Computed values

## Al<sub>2</sub>NbRu<sub>6</sub>Ti<sub>3</sub> [C2/m]
PET-OMat-S (machine-learned potential) results
volume: 14.5 Å³ per atom

## tetragonal palladium oxide [P4<sub>2</sub>/mmc]
OFR2 results
volume: 12.4 Å³ per atom
experiment: volume 12.23 Å³/atom (diffraction)

## germanium dioxide (GeO<sub>2</sub>) [Ima2]
r²SCAN+SOC results
volume: 19.2 Å³ per atom
experiment: GeO2 (P42/mnm): volume 9.26 Å³/atom (diffraction)

## Fe3Se4 [Fd-3m]
HSE12 results
remark: not the ground state
net moment: 1.14 μB per atom
experiment: Fe3Se4 (C2/m): saturation moment per atom 0.1671 μB (powder, experimental value quoted from Tewari 2020)

## CdHg<sub>6</sub>S<sub>7</sub> [R3m]
hybrid DFT (HSE06) results
volume: 25.9 Å³ per atom

## Al<sub>2</sub>Nb<sub>5</sub>V [I4/mmm]
hybrid DFT (HSE06) results
energy of formation: -0.20 eV per atom

## Co<sub>3</sub>PtSc<sub>2</sub> [R-3m]
LAK results
net moment: 0.58 μB per atom

## In3GaSe2S2 [R3m], at 6 GPa
rVV10 results
lowest optical phonon at the zone centre (negative if imaginary): 35.89 cm⁻¹